| formula | symmetry | case | lab value | method | remark | result |
|---|---|---|---|---|---|---|
| Ge1 Hf1 O8 Si2 | Cmm2, #35 | at 1.5 GPa | - | r2SCAN | - | static dielectric constant ε$_{0}$ 27 |
| Ge1 Sc2 Se6 Si1 | R3, #146 | - | - | LDA | - | minimum optical phonon frequency ω$_{min}$ at the Γ point (imaginary modes negative) 75.74 cm^-1 |
| Ca1 Se3 Sr2 | P$\bar{3}$m1, #164 | - | - | PBEsol | - | hole effective mass (harmonic mean over directions) 0.393 m_e; modulus of rigidity (Hill average) 30.63 GPa; E$_{Hill}$ 75.65 GPa; second-order elastic constant C$_{11}$ 85.59 GPa; second-order elastic constant C$_{12}$ 24.59 GPa |
| Nb1 V6 | R$\bar{3}$, #148 | - | - | PBEsol | without LO-TO splitting | highest-frequency Γ mode without LO–TO splitting 255 cm^-1 |
| Al5 As3 In1 P3 | P3m1, #156 | -3% biaxial strain in the (0001) plane, other dimensions held | - | TASK | - | calculated electronic band gap 1.1 eV |
| Br3 Cl1 Na4 | Pm$\bar{3}$m, #221 | - | - | r2SCAN | - | alloy formation enthalpy from the Fm$\bar{3}$m parent compounds NaBr and NaCl 8.687 meV atom⁻¹ |
| Ca1 Pb3 Se4 | Cmmm, #65 | - | - | HSE06 | - | minimum optical phonon frequency ω$_{min}$ at the Γ point (imaginary modes negative) 37.85 cm^-1 |
| Sc2RuAgC | P4/mmm | - | - | r2SCAN | - | atomic volume 16 Å³ per atom |
| Cd1 N1 Zr2 | R$\bar{3}$m, #166 | - | - | PBEsol | - | second-order elastic constant C$_{13}$ 85.78 GPa; second-order elastic constant C$_{33}$ 210.8 GPa; second-order elastic constant C$_{44}$ 61.64 GPa; Drude plasma energy ħω_p averaged over directions 3.944 eV; unscreened plasma energy in the basal plane 4.126 eV; unscreened plasma frequency along c 3.550 eV |
| Co6 Pb2 Sn1 Zn3 | Immm, #71 | - | - | MACE-MPA-0 (machine-learned potential) | - | atomic volume 14 Å³ per atom |
| Rh3 Sc2 Y1 | P4/mmm, #123 | - | - | SCAN | - | calculated electronic band gap 0.0 eV |
| S4 Se2 Ti1 V2 | P$\bar{3}$m1, #164 | - | - | vdW-DF | - | heat of formation -1.2 eV/atom |
| Li2TlGaSe4 | I-4 | - | - | PBEsol | - | second-order elastic constant C$_{13}$ 29.96 GPa; second-order elastic constant C$_{33}$ 49.00 GPa; second-order elastic constant C$_{44}$ 20.83 GPa; VRH Poisson's ratio 0.320; longitudinal acoustic velocity (polycrystalline average) 3.227 km s⁻¹; transverse elastic wave velocity in the polycrystal 1.662 km s⁻¹ |
| SrAg2O2 | I41/amd | - | - | r2SCAN+D4 | - | minimum optical phonon frequency ω$_{min}$ at the Γ point (imaginary modes negative) 31.63 cm^-1; one-third of the trace of the high-frequency dielectric tensor 5.540; directionally averaged long-wavelength refractive index 2.354 |
| Ga1 Ni2 V1 | Fm$\bar{3}$m, #225 | - | volume 12.23 Å³/atom (diffraction) | r2SCAN+rVV10 | - | atomic volume 12 Å³ per atom |
| Ag4 Sb1 Sn1 | P4/mmm, #123 | +0.5% biaxial strain in the (110) plane | - | HSE06 | doubtful: the k-mesh, or the interpolation on it, may be too coarse | strain energy -0.086 meV atom⁻¹; average in-plane stress (σ$_{xx}$ + σ$_{yy}$)/2 (tensile > 0) -0.016 GPa |